{"compound": "Ba3TiO5", "space_group": "I4/mcm", "system": "+1% biaxial strain in the (110) plane", "method": "PET-OMAD-S+D3(BJ) (machine-learned potential)", "volume [Å³/atom]": 16.9}
{"compound": "Al5 N6 Y1", "space_group": "P2/m, no. 10", "method": "LDA (VWN)", "calculated bandgap energy [eV]": 1.83}
{"compound": "Ni", "space_group": "Fm-3m, no. 225", "system": "uniaxial ε_[001] = +1.6%, ε⊥ = 0", "method": "PBEsol", "calculated bandgap energy [eV]": 0.00, "observed": "unstrained Ni (Fm-3m): band gap = 0 eV (a metal, no gap)"}
{"compound": "Ge3 Si3 V1 W2", "space_group": "Cm, no. 8", "method": "PET-MAD-S 1.6 (machine-learned potential)", "formation energy from the elements [eV/atom]": -0.12}
{"compound": "B1 Fe1 Hf1", "space_group": "P-62m, no. 189", "method": "MACE-MPA-0 (machine-learned potential)", "volume [Å³/atom]": 11.8}
{"compound": "zinc-blende Si0.5Ge0.5", "method": "r²SCAN", "total energy with respect to the R3 structure [meV/atom]": -185.2}
{"compound": "La1 Ru3 Sb1 Si1", "space_group": "P-6m2, no. 187", "system": "-0.8% uniaxial strain parallel to [1-100]", "method": "PBEsol", "a-axis lattice constant [angstrom]": 5.712, "cell parameter along the c axis [angstrom]": 3.804, "density [g cm⁻³]": 9.100, "⟨dNN⟩ [angstrom]": 2.615, "d_min(Si–first shell) [angstrom]": 2.451, "distance from Si to its farthest first-shell neighbor [angstrom]": 2.460}
{"compound": "Cr1 O6 V3", "space_group": "R3, no. 146", "method": "BLYP", "density of states within about 0.2 eV of the Fermi energy [states/eV per atom]": 1.063, "spin polarization around the Fermi energy [%]": 14.02, "highest spin magnetic moment among all atomic sites [μB]": 2.535}
{"compound": "Al2 As6 In5 P1", "space_group": "Imm2, no. 44", "method": "PET-OMat-S+D3(BJ) (machine-learned potential)", "incompressibility [GPa]": 60}
{"compound": "Cd4 Fe6 Mo1 O16", "space_group": "C2, no. 5", "method": "PBE+U", "volume [Å³/atom]": 16.9}
{"compound": "MoSnO4", "space_group": "Cmmm", "system": "+2.4% shear strain between [010] and [100]", "method": "PBE", "⟨dNN⟩ [angstrom]": 2.041, "d_min(O–first shell) [angstrom]": 2.005, "distance from O to its farthest first-shell neighbor [angstrom]": 2.092}
{"compound": "2H-WSe2", "method": "rev-vdW-DF2", "a-axis lattice constant [angstrom]": 3.298, "cell parameter along the c axis [angstrom]": 13.09, "density [g cm⁻³]": 9.201, "⟨dNN⟩ [angstrom]": 2.538, "observed": "a = 3.29, c = 12.97 Å (diffraction), density = 9.2 g/cm³ (hexagonal, 298 K)"}
{"compound": "Ga1 In3 S2 Se2", "space_group": "P3m1, no. 156", "system": "(0001) in-plane biaxial strain of -1%", "method": "HSE06@PBE", "calculated min. direct gap [eV]": 1.453}
{"compound": "As2 Ca1 Hg2", "space_group": "I4/mmm, no. 139", "method": "PET-OMat-S (machine-learned potential)", "remark": "without LO-TO splitting", "highest phonon wavenumber at q = 0 (without LO–TO splitting) [cm⁻¹]": 269}
{"compound": "cubic LaTiO3", "system": "(001) in-plane biaxial strain of -2.4%", "method": "r2SCAN+rVV10", "remark": "doubtful", "strain energy Es [meV/atom]": 16.93}
{"compound": "Pt1 Si1", "space_group": "P63/mmc, no. 194", "method": "SCAN", "remark": "doubtful: it includes the strain energy of another functional's geometry", "total energy with respect to the Pnma structure [meV/atom]": 71.22}
{"compound": "Co1 Hf1 Si1", "space_group": "F-43m, no. 216", "system": "(110) in-plane biaxial strain of -1.5%", "method": "LDA", "net magnetization [μB per atom]": 0.13}
{"compound": "Al6 As1 P5", "space_group": "P3m1, no. 156", "system": "2 GPa", "method": "PBEsol", "volume strain εV [%]": -2.243}
{"compound": "CaTiO3", "space_group": "R-3", "method": "PBE", "static dielectric constant κ": 20.3, "observed": "CaTiO3 (Pnma): static permittivity = 160 (ceramic, at 1 kHz)"}
{"compound": "Bi1 O2 Sb1 Te2", "space_group": "Cmmm, no. 65", "system": "4.5 GPa", "method": "PET-OMat-S (machine-learned potential)", "volume [Å³/atom]": 22.8}
{"compound": "Hg2Zn5S6Se", "space_group": "R3m", "system": "-1.5% biaxial strain in the (0001) plane", "method": "WC", "volume [Å³/atom]": 21.2}
{"compound": "Cu4 H1 N1", "space_group": "P-43m, no. 215", "method": "PBE+D3(BJ)", "remark": "without LO-TO splitting", "highest phonon wavenumber at q = 0 (without LO–TO splitting) [cm⁻¹]": 1381}
{"compound": "Au1 Pd1 Sn8", "space_group": "C222, no. 21", "system": "(001) in-plane biaxial strain of +1%", "method": "PBE", "remark": "doubtful: the k-mesh, or the interpolation on it, may be too coarse", "density of states within about 0.2 eV of the Fermi energy [states/eV per atom]": 0.457}
{"compound": "Cs1 F5 Pd2", "space_group": "Imma, no. 74", "system": "(001) in-plane biaxial strain of +0.75%", "method": "PBE", "volume [Å³/atom]": 18.5, "observed": "unstrained Cs1 F5 Pd2 (Imma): volume = 17.03 Å³/atom (diffraction)"}